At the GGA-PBEsol level, Rh2Al2WNb (#44) shows a formation energy from the elements of -0.42 eV per atom.
According to PET-OMat-S (machine-learned potential), Co3Ge2S2 (#166) has a formation energy from the elements of -0.28 eV per atom.
At the r2SCAN meta-GGA level, PbHf4C2Se (#187) shows a formation energy from the elements of -1.04 eV per atom.
At the HSE06 hybrid DFT level, Cu3FeC6N6 (#162) (-1.5% biaxial strain parallel to (11-20), zero out-of-plane strain) shows a maximum spin magnetic moment on a single atom of 0.923 Bohr magnetons.
According to HSEsol, kyanite (Al2SiO5) (P-1) (-2.4% biaxial strain in the (100) plane) has a calculated minimum direct band gap of 8.083 eV. In experiments on unstrained Al2SiO5 (kyanite, P-1), the band gap is 9.4 eV (300 K, normal-incidence specular reflectance).
According to SevenNet-l3i5 (machine-learned potential), Ta2AlLaO8 (#82) has an average volume per atom of 11.9 Å³ per atom.
At the r2SCAN+SOC level, MoCo (Pm-3m) (on the lattice of TiCo) shows a net magnetic moment μ of 1.20 μB per atom.
At the HSE06 hybrid DFT level, In2Zr6N (#123) (lattice fixed to that of Ti6In2N) shows a density of states N(E) averaged over approximately EF ± 0.2 eV of 0.551 states/eV per atom.
At the r2SCAN meta-GGA level, Al5PtCo2 (I4/mmm) shows a formation energy from the elements of -0.52 eV per atom.
According to r2SCAN meta-GGA, AuRhCo (#129) (remark: doubtful) has a formation energy from the elements of 0.07 eV per atom.
According to rSCAN, Ag2CdSiSe2Te2 (C2) has a calculated energy gap of 0.72 eV.
According to DFT-LDA, Al3Cr (#139) (remark: not the ground state) has an average volume per atom of 13.8 Å³ per atom.
According to SCAN+rVV10, CuSc2S (#63) has a density of states N(E) averaged over approximately EF ± 0.2 eV of 0.484 states/eV per atom.
According to HSE06 hybrid DFT, tantalum phosphide (TaP) (#63) has a calculated energy gap of 0.00 eV. As measured, TaP (I41md) has a band gap of 0 eV (metallic, no gap).
At the r2SCAN meta-GGA level, Mo2Ta2Nb3 (#166) shows a density of states N(E) averaged over approximately EF ± 0.2 eV of 0.947 states/eV per atom, a GH of 49.88 GPa, a modulus of elasticity (Hill average) of 138.5 GPa, an elastic stiffness coefficient c11 of 261.6 GPa, an elastic stiffness coefficient c12 of 184.8 GPa and an elastic stiffness coefficient c13 of 166.3 GPa.
At the r2SCAN+rVV10 level, CdPbSe2 (#38) shows an average volume per atom of 26.4 Å³ per atom.